DFT results

Calculations on D03 AlFe3 (+1% isotropic strain within the (111) plane) with PET-OMat-S (machine-learned potential) yield an energy difference ΔE with respect to the unstrained lattice of 2.481 meV/atom and an average in-plane normal stress (+ tensile, − compressive) of 3.276 GPa.

With AM05, we obtain for ordered Al0.5Ga0.5N in P3m1, no. 156 (+2.4% uniaxial strain parallel to [0001]) a computed direct band gap of 2.620 eV.

Calculations on In4HgAs4Se in R3m, no. 160 with r²SCAN yield a V/N of 28.7 A^3/atom.

With vdW-DF-C09, we obtain for LaBi2O4Cl in P4/mmm a hole conductivity effective mass (directional harmonic mean) of 1.017 m_0.

Calculations on HgBaNaSb in F-43m, no. 216 with PBEsol (remark: doubtful) yield a hole conductivity effective mass (directional harmonic mean) of 1.387 m_0.

With HSE06, we obtain for ReRbO3Cl in P2_1/m, no. 11 a magnetization M of 0.17 μ_B/atom.

With M11, we obtain for Mg3BN3 in P4/mmm, no. 123 (+1.5% biaxial strain in (100), no Poisson relaxation) a computed direct band gap of 6.471 eV.

Calculations on Be3Cd2Te5 in I-4m2, no. 119 with MACE-MPA-0 (machine-learned potential) yield a ΔEf of -0.37 eV/atom.

With r²SCAN, we obtain for Ga3Ra2BaSi3H3 in R3, no. 146 a Voigt–Reuss–Hill shear modulus of 39.73 GPa, a polycrystalline Young's modulus (Hill) of 94.50 GPa, a single-crystal elastic constant C11 of 121.0 GPa, a single-crystal elastic constant C12 of 21.77 GPa and a single-crystal elastic constant C13 of 25.87 GPa.

Calculations on ordered In0.875Al0.125As in Amm2, no. 38 with PET-MAD-S 1.6 (machine-learned potential) yield a ΔEf of -0.40 eV/atom.

Calculations on C6H6N2O2Se in P-1, no. 2 with r²SCAN+rVV10 yield a V/N of 10.4 A^3/atom.

With HSE06, we obtain for Fe2MgSr3O9 in P3m1, no. 156 a magnetization M of 0.00 μ_B/atom.

With PBEsol, we obtain for Sn2InAg8 in C2/m, no. 12 (remark: doubtful) a lattice parameter along the a axis of 15.34 angstrom.

Calculations on CdSiF6 in R-3, no. 148 with HSE06 (remark: doubtful: it includes the strain energy of another functional's geometry) yield a ΔEf of -2.96 eV/atom.

With r²SCAN, we obtain for PbGeSeO6 in P312 (-1.5% uniaxial strain along [0001]) an energy difference ΔE with respect to the unstrained lattice of 1.305 meV/atom and a stress along the uniaxial loading direction (positive for tension) of -1.923 GPa.

With LDA, we obtain for GeFBr in P2_1/m, no. 11 (using the SnFBr cell parameters) a computed direct band gap of 2.950 eV.

With SevenNet-0 (machine-learned potential), we obtain for PdNi2Ti in P4/mmm, no. 123 (remark: doubtful: it relaxed to a cell whose proportions differ from the given one's by over 8%) a softest optical mode frequency at q = 0 (negative if unstable) of 115.7 cm-1.

Calculations on C8H5NiS5 in P2_1, no. 4 with PBEsol+SOC yield a largest on-site spin moment of 0.354 Bohr magnetons and a max. abs. orbital moment on a single atom of 0.022 Bohr magnetons.

With r²SCAN+D3(BJ), we obtain for AsTe2 in R-3m a computed energy band gap of 0.00 eV.

With PBEsol, we obtain for Ni2RhIr5Zr8 in Cm, no. 8 a DOS within ~0.4 eV of EF of 0.706 states/eV per atom.

With optB86b-vdW, we obtain for Xe in Im-3m, no. 229 (P = 2 GPa) an electron effective mass of 0.32 m_0.

Calculations on Ni5PtPdCo2 in P-1, no. 2 (P-1-ordered, unlike-pair fraction 100%) with r²SCAN yield a magnetization M of 0.94 μ_B/atom.

Measurements on unstrained Pt3Ti (P-3m1) find a volume of 14.61 Å³/atom (diffraction). With MEAM (force field), we obtain for D024 Pt3Ti (+1% isotropic strain within the (0001) plane) a V/N of 15.5 A^3/atom.

Calculations on GaNi2Ti in P4/mmm, no. 123 (-1.6% isotropic strain within the (001) plane) with MS1 yield a computed energy band gap of 0.00 eV.

Calculations on Mn6NiBi2 in P-62m with PET-OMat-S (machine-learned potential) (remark: doubtful: it relaxed to a cell whose proportions differ from the given one's by over 8%) yield a V/N of 18.2 A^3/atom.

With PBEsol, we obtain for ordered Ga0.5Al0.5Sb in P3m1, no. 156 a V/N of 28.8 A^3/atom.

With r²SCAN+D3(BJ), we obtain for α-MoB2 (-1.5% isotropic strain within the (11-20) plane) a DOS within ~0.2 eV of EF of 0.453 states/eV per atom, an average vF of 6.973 10⁵ m/s, an energy difference ΔE with respect to the unstrained lattice of 8.146 meV/atom and an average in-plane normal stress (+ tensile, − compressive) of -10.41 GPa.

With r²SCAN, we obtain for CoIrSr in Imma, no. 74 a computed energy band gap of 0.00 eV.

Calculations on ordered Sn1.5Si1.5P4 in Pm, no. 6 with r²SCAN yield a ρ of 3.461 g/cm3, a nearest-neighbor distance averaged over all atoms of 2.311 angstrom, a lattice parameter along the a axis of 9.934 angstrom, a length of lattice vector b of 3.750 angstrom, a c-axis lattice parameter of 10.13 angstrom and a lattice parameter β (conventional cell) of 119.0 degrees.

Calculations on AgC2N3 in Cmcm with LDA yield a computed direct band gap of 2.433 eV.

With PET-MAD-S 1.6 (machine-learned potential), we obtain for HfTiP in P-62m a softest optical mode frequency at q = 0 (negative if unstable) of 103.0 cm-1.

With PET-OMAD-S (machine-learned potential), we obtain for HfTiCSi in Pm a V/N of 13.8 A^3/atom.